Computed values

According to r2SCAN+rVV10, CuSeO4·H2O (P-1) has a density of 4.03 g/cm³, an energy above competing phases of -14 meV/atom and a cohesive energy of 3.73 eV/atom.
At the r2SCAN+rVV10 level, P2O5 (Fdd2) shows a formation energy of -2.15 eV per atom. Experiment gives it a formation enthalpy of -3096 kJ/mol for P4O10, or -2.292 eV/atom (orthorhombic, 298 K).
At the r²SCAN level, TiLi2SiO5 (P1) shows a net magnetic moment of 0.00 μB per atom.
According to r²SCAN, AgCuSe2O6 (P2_1/m) has a density of 5.57 g/cm³, an energy above competing phases of 34 meV/atom and a cohesive energy of 3.55 eV/atom.
At the PBE level, 2H-AuAlO2 (P63/mmc) shows a net magnetic moment of 0.00 μB per atom.
At the HSE06 level, BaLi4As2 (R-3m) shows a calculated least direct gap of 1.79 eV.
At the r²SCAN level, orthorhombic MoSrO3 shows a net magnetic moment of 0.00 μB per atom.
At the r²SCAN level, RhBaF6 (R-3m) shows a density of 5.07 g/cm³, an energy above competing phases of 5 meV/atom and a cohesive energy of 4.35 eV/atom.
According to r2SCAN+U, AuFe2F3 (I-4m2) has a net magnetic moment of 0.00 μB per atom.
At the PBEsol level, Li2RbSbS4 (I-42m) shows a volume of 24.3 Å³ per atom.
According to PBE, CeB6 (Pm-3m) has a volume of 10.0 Å³ per atom. In the lab, it shows a volume of 10.16 Å³/atom (338 K, diffraction).
At the DD-r2SCANH with spin-orbit coupling level, YTl5S4 (P2/m) shows an excess of the least direct gap over the band gap by DD-r2SCANH of 0.70 eV.
At the r²SCAN level, BaIr2Ga2 (I4/mmm) (no spin) shows a volume of 20.6 Å³ per atom.
According to r2SCAN+U, Pb2Mn7O9 (Immm) has a calculated band gap of 0.00 eV.
At the r²SCAN level, Na3BSe3 (P63/m) shows a density of 2.93 g/cm³, an energy above competing phases of 37 meV/atom and a cohesive energy of 3.36 eV/atom.
At the r2SCAN+U level, Fe2NiLi2O5 (Cmcm) shows a largest atomic moment of 3.92 μB, a magnetisation of 0.00 T and a lead of parallel spins over the best other order of -173 meV per magnetic atom.